DFT results

Compound  Space group  Case  Functional  Remark  Result  experimental value
(110)-oriented RhPt5Pd4 surface  P4/mmm, No. 123  3.9 Å thick  r2SCAN  -  calculated bandgap energy 0.0 eV  -
Ru5Ir  P-62m  -  r2SCAN+SOC  -  DOS within ~0.4 eV of EF 0.798 states/eV per atom  -
AgAlTe2  I-42d, No. 122  Cl_Te, sublattice concentration 1/16  EV93  -  calculated widest band gap in the vicinity of the Fermi level 1.398 eV; calculated energy gap between occupied and unoccupied states 0.000 eV  undoped AgAlTe2 (I-42d): band gap = 2.27 eV (300 K, room-temperature measurement quoted from Tell et al.)
Pd3PtIn4  Im-3m, No. 229  -  PBEsol  -  DOS within ~0.4 eV of EF 0.345 states/eV per atom; largest normal-mode wavenumber at the simulation cell's Brillouin-zone center 174.4 1/cm; enthalpy of mixing ΔH_mix from the Pm-3m end members PdIn and PtIn -4.185 meV per atom  -
CaH2PbO2Br2  Cm, No. 8  Cl_Br (site 2 of 2), sublattice concentration 1/8  PBEsol  -  substitution energy E_sub -0.2 eV  -
ε-Ag3Sn  Pmmn  (100) surface, 9.6 Å film  LDA  -  electron work function 4.9 eV  -
ZrPtS2Se2  P-3m1  As substituting for Se, 1 in 8  rVV10  -  DOS within ~0.4 eV of EF 0.368 states/eV per atom  -
Ta2WMoN4  P3m1, No. 156  O_N (next to 6 Ta), sublattice concentration 1/16  SOGGA  doubtful: it includes the strain energy of another functional's geometry  substitution energy E_sub -0.8 eV  -
KZnSb  P-6m2, No. 187  -  PBEsol  -  mean atomic volume 31 A^3/atom  KZnSb (P63/mmc): volume = 31.24 Å³/atom (diffraction)
Pd2Co3NiSn8  P1  -  MACE-MPA-0 (machine-learned potential)  -  shear modulus (VRH average) 44.50 GPa; isotropic Young's modulus in the Voigt–Reuss–Hill (VRH) scheme 116.1 GPa; largest normal-mode wavenumber at the simulation cell's Brillouin-zone center 208.8 1/cm; enthalpy of mixing ΔH_mix from the C2/m end members PdNi2Sn4 and PdCo2Sn4 -1.426 meV per atom; isotropic Poisson ratio (VRH) 0.305; longitudinal sound speed in the polycrystalline material 4.256 km s⁻¹  -
(11-20)-oriented GaSiO3 surface  P-31m, No. 162  9.4 Å thick  PBEsol+D3(BJ)  doubtful: it includes the strain energy of another functional's geometry  γ_surf 1.5 J/m²  -
(100)-oriented TaNb2Ru5 surface  Pbam, No. 55  13.5 Å thick  HISS  -  DOS within ~0.2 eV of EF 0.265 states/eV per atom  -
(10-11)-oriented TiAg2 surface  P6/mmm, No. 191  4.5 Å thick  HISS  doubtful: it includes the strain energy of another functional's geometry  γ_surf 1.1 J/m²  -
SrCaZn2Sn2  P3m1  -  PET-OMAD-S (machine-learned potential)  without LO-TO splitting  maximum zone-center phonon frequency (no LO-TO splitting) 190 1/cm  -
Pd2In3  P-3m1, No. 164  Be_Pd, sublattice concentration 1/18  r2SCAN+D3(BJ)-ATM  doubtful  substitution energy E_sub 2.1 eV  -
LaCu3  P6_3/mmc, No. 194  -  PET-OMat-S (machine-learned potential)  -  mean atomic volume 19 A^3/atom  -
Ir4Co  I4/m, No. 87  -  r2SCAN  -  net magnetic moment μ 0.5 μB/atom  -
YScAuAg  -  (110)-cut slab, roughly 10 Å in thickness, outermost Ag sites occupied by Cu  LDA  -  DOS within ~0.2 eV of EF 0.881 states/eV per atom  -
Y2AuZn  Fm-3m, No. 225  Au_Zn^{0}, 32-atom supercell, referenced to the pure elements  SG4  doubtful: it includes the strain energy of another functional's geometry  energy of formation -1.0 eV  -
(110)-oriented TaWN2 surface  Cmc2_1, No. 36  8.1 Å thick  HSE06  doubtful: it includes the strain energy of another functional's geometry  γ_surf 2.3 J/m²  -
RuAl2  Fddd, No. 70  Te_Ru, sublattice concentration 1/8  PBEsol+DMFT  -  maximum PM-phase persistent d-shell moment 0.041 μB; maximum short-time (τ = 0) d-shell moment 1.415 μB  -
Cu2CdGeS2Te2  Fmm2, No. 42  Cd_Cu^{0}, 32-atom supercell, referenced to the pure elements  HSE06  doubtful: it includes the strain energy of another functional's geometry  energy of formation 0.8 eV  -
rock-salt InAs  Fm-3m  Au substituting for In, 1 in 27  PBEsol  doubtful  substitution energy E_sub 0.5 eV  -
ScZrP2  P4/mmm  As substituting for P (next to 2 Sc and 4 Zr), 1 in 16  HSE06  -  DOS within ~0.4 eV of EF 0.263 states/eV per atom  -